Computed values

Calculations on SrHfO3 in Imma (-3% biaxial strain in the (001) plane) with HSE06@PBE yield a calculated smallest direct gap of 5.650 eV. In the lab, SrHfO3 (Pnma) shows a band gap of 6.1 eV (film, spectroscopic ellipsometry).
With PBE0@PBE, we obtain for a nanosheet of ordered WS1.5Se0.5 (remark: doubtful) an electron affinity of 2.9 eV.
Calculations on rutile-type ZrO2 in P42/mnm (+1% biaxial strain in the (001) plane, other dimensions held) with GGA-PBEsol (remark: without LO-TO splitting) yield a highest zone-center phonon frequency of 745 cm-1. In experiments on unstrained ZrO2 (monoclinic, P21/c), the highest zone-centre phonon is 757 cm⁻¹ (highest Raman-active mode, Raman spectroscopy).
Calculations on Ga2AlAs3 in Cm (on the lattice of Ga2AlP3) with HSE06@PBE yield a calculated smallest direct gap of 2.122 eV.
With GW (G₀W₀@PBE), we obtain for Nowotny–Juza ZnLiP (uniaxially strained by +2.25% along [110]) a calculated smallest direct gap of 2.279 eV.
With GGA-PBEsol, we obtain for Ag2BiO3 in Pc (+1.12% shear strain between [100] and [010]) (remark: doubtful: it relaxed to a cell whose proportions differ from the given one's by over 8%) a mean electron effective mass of 1.63 m_e.
Calculations on the cesium sodium copper telluride CsNa2CuTe2 in P4mm, tetragonal with LDA yield a mean electron effective mass of 0.10 m_e.
Calculations on the scandium telluride Sc2Te3 in R-3m, rhombohedral with LDA yield a formation energy of -1.2 eV/atom.
With GLLB-SC, we obtain for ordered In0.5Al0.5P in P-4m2, tetragonal (uniaxially strained by +2.4% along [001]) a calculated smallest direct gap of 2.842 eV. In experiments on In0.5Al0.5P (alloy, F-43m), the smallest direct gap is 2.69 eV (film, 5 K).
Calculations on ScVPSb in P63mc (at 15 GPa) with PET-MAD-S 1.6 (machine-learned potential) yield a volume of 17 Å³/atom.
With HSEsol, we obtain for the osmium ruthenium arsenide OsRu3As8 in C2/m, monoclinic (fixed OsRu3P8 cell) (remark: doubtful: the step to a band edge, which was taken from another method's bands, may not hold here) a calculated band gap of 1.1 eV.
Calculations on the sodium manganese indium fluoride Na2MnInF7 in Ima2, orthorhombic with r²SCAN yield a net magnetic moment of 0.0 μB/atom.
Calculations on ordered Ga0.5Al0.5Bi in P3m1, trigonal (uniaxially strained by -3% along [0001]) with PET-OMat-S (machine-learned potential) yield an energy relative to the unstrained cell of 6.249 meV/atom and a uniaxial stress, positive in tension of -1.990 GPa.
Calculations on GeSi2O6 in C2 (-0.5% biaxial strain in the (001) plane) with CHGNet 0.3.0+D3(BJ) (machine-learned potential) yield a volume of 13 Å³/atom.
Calculations on the titanium niobium chromium nitride Ti2Nb3CrN6 in P3m1, trigonal with HSEsol yield a calculated band gap of 0.0 eV.
Calculations on the zinc tin nitride ZnSnN2 in P-6m2, hexagonal with LDA yield a formation energy of 0.5 eV/atom.